Simulation summary

## Hg2ZnSe2Te [Immm]
PBEsol results
average DOS within approximately ±0.2 eV of the Fermi level: 0.463 states/eV per atom

## BaSrNbTiO$_6$ [P4mm], +1.2% equibiaxial strain in (001)
PBEsol results
average DOS within approximately ±0.2 eV of the Fermi level: 0.204 states/eV per atom
strain energy per atom: 4.089 meV/atom
mean in-plane stress (negative in compression): 4.468 GPa

## zirconium titanium nitride Zr$_2$Ti$_3$N$_5$ [I4/mmm], +1.5% equibiaxial strain in (001)
PBEsol results
average DOS within approximately ±0.2 eV of the Fermi level: 0.427 states/eV per atom
strain energy per atom: 9.092 meV/atom
mean in-plane stress (negative in compression): 8.949 GPa

## HfNb2MoN4 [P2/m]
WC results
average DOS within approximately ±0.2 eV of the Fermi level: 0.270 states/eV per atom

## cubic molybdenum monocarbide
AM05 results
average DOS within approximately ±0.2 eV of the Fermi level: 0.611 states/eV per atom

## platinum tin silicide Pt$_2$SnSi [Pmn2$_1$], +1% equibiaxial strain in (001)
PBE results
average DOS within approximately ±0.2 eV of the Fermi level: 0.293 states/eV per atom

## palladium (Pd) [Fm$\bar{3}$m]
AM05 results
average DOS within approximately ±0.2 eV of the Fermi level: 2.286 states/eV per atom
average Fermi velocity: 2.665 10⁵ m/s
Drude plasma energy ħω_p averaged over directions: 6.948 eV
ρ$_{0λ}$ averaged over transport directions: 4.375 10⁻¹⁶ Ω m²
experiment: plasma energy 5.46 eV (Drude fit by eye to infrared optical constants)

## bismuth monotelluride (BiTe) [R$\bar{3}$m]
PBEsol results
average DOS within approximately ±0.2 eV of the Fermi level: 0.641 states/eV per atom

## titanium niobium nitride Ti$_4$NbN$_5$ [C2/m], +2.25% equibiaxial strain in (100)
optB88-vdW results
average DOS within approximately ±0.2 eV of the Fermi level: 0.461 states/eV per atom

## BaLa$_2$Zr intermetallic [P$\bar{6}$m2]
PBE results
average DOS within approximately ±0.2 eV of the Fermi level: 1.483 states/eV per atom

## CuGaBS$_4$ [I$\bar{4}$]
WC results
average DOS within approximately ±0.2 eV of the Fermi level: 0.495 states/eV per atom

## BaFe$_2$PAs [I4mm]
r²SCAN results
average DOS within approximately ±0.2 eV of the Fermi level: 0.552 states/eV per atom

## Ag3Sb [Pmm2]
PBE results
average DOS within approximately ±0.2 eV of the Fermi level: 0.300 states/eV per atom
average Fermi velocity: 8.691 10⁵ m/s

## cadmium silicon diarsenide (CdSiAs$_2$) [P3m1]
PBE+D3(BJ) results
average DOS within approximately ±0.2 eV of the Fermi level: 0.377 states/eV per atom
average Fermi velocity: 3.833 10⁵ m/s

## PtPb$_2$ intermetallic [P$\bar{3}$m1]
PBE results
average DOS within approximately ±0.2 eV of the Fermi level: 0.457 states/eV per atom
average Fermi velocity: 9.687 10⁵ m/s

## indium sodium oxide InNaO [P4/mmm], +1% equibiaxial strain in (001)
PBE results
average DOS within approximately ±0.2 eV of the Fermi level: 0.215 states/eV per atom
average Fermi velocity: 5.847 10⁵ m/s